First-principles data

| compound | symmetry | case | experimental value | functional | remark | result |
|---|---|---|---|---|---|---|
| HfAg$_{5}$ | No. 123 | biaxially strained by +2% in the (001) plane | - | PBEsol | - | near-Fermi-level density of states (DOS, window half-width ≈ 0.2 eV) 0.554 states/eV per atom; mean in-plane normal stress in the tension-positive convention 1.320 GPa |
| nickel trifluoride (NiF$_{3}$) | No. 167 | lattice fixed to that of PdF$_{3}$ | - | HSE06 | doubtful: it relaxed to a cell whose proportions differ from the given one's by over 8% | calculated energy band gap 0.0 eV |
| quartz-type aluminum arsenate | - | biaxially strained by -0.75% in the (0001) plane | - | PBEsol | without LO-TO splitting | top zone-centre optical mode 992 cm-1 |
| Al$_{2}$Ga$_{2}$N$_{3}$As | No. 8 | - | - | LDA | - | near-Fermi-level density of states (DOS, window half-width ≈ 0.4 eV) 0.051 states/eV per atom |
| C40 chromium disilicide | - | - | volume 12.02 Å³/atom (diffraction) | PET-MAD-S 1.6 (machine-learned potential) | - | average volume per atom 12 A^3/atom |
| YVS4 | P-1 | - | - | HSE06+D3 | - | lattice constant a 6.511 Å; lattice parameter b 6.720 Å; c lattice constant 6.965 Å; calculated density 2.963 g/cm³; mean nearest-neighbour (NN) spacing 2.218 Å; shortest V–neighbor distance in the first coordination shell 2.085 Å |
| AcCuTeO$_{6}$ | No. 149 | applied [11-20]–[0001] shear of +1.2% | - | mBEEF | - | magnetization M 0.2 μ_B/atom |
| Mg$_{2}$Ge$_{4}$S$_{3}$Se$_{3}$ | No. 8 | - | - | r²SCAN | - | ΔE$_{f}$ -0.6 eV/atom |
| barium orthogermanate (Ba$_{2}$GeO$_{4}$) | No. 62 | - | - | PBEsol | - | average volume per atom 17 A^3/atom |
| 2H-SnS2 | P-3m1 | +0.75% shear strain between [1-100] and [0001] | - | r2SCAN+D3(BJ) | - | total energy per atom referenced to zero strain 0.038 meV atom⁻¹; tangential stress 0.069 GPa |
| SnPbAuCl$_{7}$ | No. 1 | - | - | vdW-DF-cx | doubtful: it includes the strain energy of another functional's geometry | ΔE$_{f}$ -0.9 eV/atom |
| TaMnTe4 | P2/m | - | - | r2SCAN+SOC | - | magnetization M 0.7 μ_B/atom |